Simulation summary

SiGe [C2/m]
functional: PBE0@PBE
theoretical band gap: 1.6 eV
expt.: Si0.5Ge0.5 (alloy, amorphous): optical gap = 1.45 eV (film, hydrogenated a-Si,Ge:H, about 50 at.% Ge, glow discharge, Tauc plot)

monoclinic KLiMn₃O₆ [C2]
functional: HSEsol
remark: doubtful: the run may have ended in a false, metastable or unconverged electronic or spin state
theoretical band gap: 1.7 eV

tetragonal Na₂HgO₂ [I4/mmm], +3.6% shear strain between [100] and [001]
functional: HSE06@PBE
theoretical band gap: 3.2 eV

GeAs₂STe₃, sheet, on the lattice of GeSb2STe3
functional: LDA
theoretical band gap: 0.0 eV

monoclinic Sc₃InAl₂N₆ [Cm], +0.75% biaxial strain in the (001) plane
functional: HSEsol
theoretical band gap: 2.3 eV

ZrSb2 [Fddd]
functional: GGA-PBE
theoretical band gap: 0.0 eV

BN [P-6m2]
functional: HSE
theoretical band gap: 5.6 eV
expt.: optical gap = 6.04 eV (deep-UV cryogenic micro-photoluminescence of the exciton)

orthorhombic K₅PS₄Cl₂ [Amm2]
functional: GGA-PBEsol
theoretical band gap: 2.8 eV

tetragonal LiAu₂Sb₂ [I4/mmm], at 1 GPa
functional: GGA-PBE
theoretical band gap: 0.0 eV

zinc-blende AlP [F4̄3m], -1% biaxial strain in the (001) plane
functional: GGA-PBEsol
theoretical band gap: 1.4 eV
expt.: unstrained AlP (F-43m): band gap = 2.45 eV (300 K)

PtPdTeSe3 [Pc]
functional: r²SCAN
theoretical band gap: 0.0 eV

tetragonal Sr₂TiMnO₆ [P4/mmm]
functional: LAK
remark: not the ground state
theoretical band gap: 0.0 eV

tetragonal MnFeNi₆ [P4/mmm]
functional: r²SCAN
theoretical band gap: 0.0 eV

orthorhombic K₂PbO₂ [Immm]
functional: r²SCAN
remark: doubtful: the gap is so narrow that the bands may be crossed or inverted
theoretical band gap: 0.1 eV

rhombohedral LiScF₄ [R3̄m]
functional: GGA-PBE
theoretical band gap: 6.1 eV

hexagonal Au₂AlSn [P6̄m2], -2.25% uniaxial strain along [0001], other dimensions held
functional: WC
theoretical band gap: 0.0 eV